{"formula": "hexagonal Sn3CdCa5", "sg": "P63/mcm", "xc": "r²SCAN", "atomic volume [Å3/atom]": 29.3}
{"formula": "NaPbFe2O6", "sg": "P312", "xc": "r²SCAN", "remark": "the magnetic order is undecided", "net spin moment [μ_B/atom]": 0.30}
{"formula": "rhombohedral Ni9Mg4Li2P3", "sg": "R-3m", "xc": "r²SCAN", "crystallographic density D_x [g/cm³]": 5.50, "decomposition energy ΔE_d (compound minus competing phases) [meV atom⁻¹]": 14, "crystal binding energy relative to isolated atoms [eV per atom]": 3.92, "Fermi-level density of states [per eV per atom]": 0.50}
{"formula": "Sr2RuH4", "sg": "I4/mmm", "xc": "the learned potential PET-MAD", "energy of the lowest competing structure found in a search relative to this crystal [meV atom⁻¹]": 1}
{"formula": "tetragonal MgRb2SiS4", "sg": "I-42m", "case": "start: r²SCAN", "xc": "GW (G0W0@r²SCAN)", "calculated electronic band gap [eV]": 5.77}
{"formula": "RbNbO3", "sg": "P4bm", "lab value": "RbNbO3 (P-1): volume 17.24 Å³/atom (diffraction)", "xc": "r²SCAN+rVV10", "atomic volume [Å3/atom]": 13.5}
{"formula": "tetragonal Mn3CP", "sg": "I4/mcm", "xc": "r²SCAN", "calculated electronic band gap [eV]": 0.00}
{"formula": "monoclinic ReWO4", "sg": "P2/c", "xc": "r²SCAN", "calculated electronic band gap [eV]": 0.00}
{"formula": "hexagonal Mn4MgTe5", "sg": "P63/mmc", "xc": "r²SCAN+rVV10", "atomic volume [Å3/atom]": 24.6}
{"formula": "cubic MnHf", "sg": "Pm-3m", "xc": "r²SCAN", "maximum atomic magnetic moment μ_max [μ_B]": 3.29, "magnetisation μ_0M [T]": 0.78, "magnitude of the spin polarization at the Fermi level [%]": 59, "min(E_non-FM) − E_FM [meV per magnetic atom]": 4}
{"formula": "YI3", "sg": "P63/mmc", "xc": "HSE06+D3", "calculated electronic band gap [eV]": 2.40}
{"formula": "hexagonal InEu4LiN2", "sg": "P-6m2", "xc": "r²SCAN", "net spin moment [μ_B/atom]": 3.61}
{"formula": "orthorhombic Hf2ON2", "sg": "Pbcn", "xc": "r²SCAN+rVV10", "atomic volume [Å3/atom]": 11.9}
{"formula": "tetragonal Mn2LaCaGe4", "sg": "I-4m2", "xc": "r²SCAN", "maximum atomic magnetic moment μ_max [μ_B]": 3.74, "magnetisation μ_0M [T]": 0.02, "magnitude of the spin polarization at the Fermi level [%]": 41, "min(E_non-FM) − E_FM [meV per magnetic atom]": -136.1}
{"formula": "orthorhombic Cs3As (caesium arsenide)", "sg": "Pmmn", "lab value": "Cs3As (P63cm): volume 46.77 Å³/atom (293 K, diffraction)", "xc": "r²SCAN", "atomic volume [Å3/atom]": 43.5}
{"formula": "KMn2F6", "sg": "Fm-3m", "xc": "r²SCAN+U", "maximum atomic magnetic moment μ_max [μ_B]": 3.86, "magnetisation μ_0M [T]": 0.81, "magnitude of the spin polarization at the Fermi level [%]": 100, "min(E_non-FM) − E_FM [meV per magnetic atom]": 18}
{"formula": "rhombohedral Sr3Sc3B5O15", "sg": "R3", "xc": "r²SCAN", "formation energy from the elements [eV per atom]": -3.19}
{"formula": "NiTcCl6", "sg": "Fm-3m", "xc": "r²SCAN+rVV10", "formation energy from the elements [eV per atom]": -0.80}
{"formula": "β-BFO", "sg": "Pnma", "xc": "r²SCAN+U", "formation energy from the elements [eV per atom]": -1.51}
{"formula": "trigonal Be5ZnN4", "sg": "P3m1", "case": "compare: mixture", "xc": "PBEsol against the same mixture", "E(compound) − E(competing-phase mixture) in PBEsol [meV atom⁻¹]": 54}
{"formula": "CrSnF8", "sg": "Cmmm", "xc": "r²SCAN+rVV10", "crystallographic density D_x [g/cm³]": 4.49, "decomposition energy ΔE_d (compound minus competing phases) [meV atom⁻¹]": 35, "crystal binding energy relative to isolated atoms [eV per atom]": 4.10}
{"formula": "trigonal Tl6GeO8As", "sg": "P3", "xc": "r²SCAN", "formation energy from the elements [eV per atom]": -1.13}
{"formula": "AuTe2Br", "sg": "Cmcm", "xc": "r²SCAN+rVV10", "atomic volume [Å3/atom]": 28.4}
{"formula": "CsInSn2Se6", "sg": "P1", "xc": "r²SCAN+rVV10", "formation energy from the elements [eV per atom]": -0.73}